Computed values

hybrid DFT (HSE06) run on Ti2W2GeSi in P4mm finished: volume per atom = 15.7 Å³ per atom
MACE-MPA-0 (machine-learned potential) run on BeHg4S4Se in R3m finished: volume per atom = 25.1 Å³ per atom
DFT (r2SCAN) run on FeAuF6 in R-3, -0.8% isotropic strain within the (10-10) plane finished: volume per atom = 13.5 Å³ per atom
DFT (r2SCAN) run on ferroelectric LiNbO3 finished: volume per atom = 10.6 Å³ per atom; vs lab value: volume 10.61 Å³/atom (293 K, diffraction)
optPBE-vdW run on In3GaAl2N6 in P3m1, -2.4% isotropic strain within the (0001) plane finished: volume per atom = 13.1 Å³ per atom
DFT-PBEsol run on Ca2PdCu in Fm-3m finished: volume per atom = 21.1 Å³ per atom
PET-MAD-S 1.6+D3(BJ) (machine-learned potential) run on BeCd2Hg3Te6 in P3m1 finished: volume per atom = 32.6 Å³ per atom
hybrid DFT (HSE06) run on LuZn2In in Fm-3m finished: volume per atom = 19.8 Å³ per atom